Calculated properties

purple plague (AuAl2) in Fm-3m, V substituting for Au, 1 in 8; optB88-vdW; density of states within about 0.4 eV of the Fermi level 0.398 states/eV per atom
As3GeTe4Y8 in R-3m, rhombohedral; DFT (r2SCAN); lattice constant a 8.425 Å; lattice constant c 21.20 Å
Ru2Co5Cu5 in P3m1, Au substituting for Co (site 5 of 5), 20% Au; OFR2; density of states within about 0.4 eV of the Fermi level 0.828 states/eV per atom; spin polarisation near the Fermi level -20.59 %; net spin moment of the cell 6.74 μB; largest spin moment on one atom 1.763 μB
Nb7Pt in R-3m, rhombohedral, Au substitutional on Pt, 1 in 4; DFT (r2SCAN); lattice constant a 9.337 Å; lattice constant c 11.21 Å; mean distance from the doped site to its 14 nearest neighbours 3.051 Å; change in volume per atom 0.480 %
tetragonal SrTiO3 in I4/mcm, Re substituting for Ti, 1 in 8; hybrid DFT (HSE06) (remark: doubtful); theoretical widest gap near the Fermi level 1.434 eV [observed: undoped SrTiO3 (perovskite, I4/mcm): band gap 3.22 eV (single crystal, 8 K, photoluminescence)]
InMnScSe3(110) in Cmcm, orthorhombic, 11.1 Å film; hybrid DFT (HSE06) (remark: not the ground state); largest spin moment on one atom 4.333 μB
FeHfZn4 in F-43m, cubic, Ti substitutional on Hf, 1 in 4; r²SCAN+rVV10 (remark: doubtful: a missing or small moment may come from starting with too little spin, or none); substitution energy 0.37 eV
HfTaS3Se, Nb substituting for Ta in a sheet, 1 in 6; r²SCAN+rVV10 (remark: doubtful: it includes the strain energy of another functional's geometry); substitution energy -0.18 eV
La2P3Pd4 in C2, monoclinic, neutral vacancy on the P sublattice (6-fold site), 36-atom cell; DFT-PBEsol; density of states within about 0.4 eV of the Fermi level 0.346 states/eV per atom
Al6Cr3Fe2 in Immm, orthorhombic; DFT-PBEsol; mean distance from Cr to its 8 nearest neighbours 2.539 Å
zinc fluorotitanate (ZnTiF6) in Fm-3m, cubic, neutral vacancy on the Zn sublattice, 32-atom cell; TASK; net spin moment of the cell 2 μB; largest spin moment on one atom 0.185 μB
BaCd2N2 in P-3m1; PET-MAD-S 1.6 (machine-learned potential); volume 18.0 Å³ per atom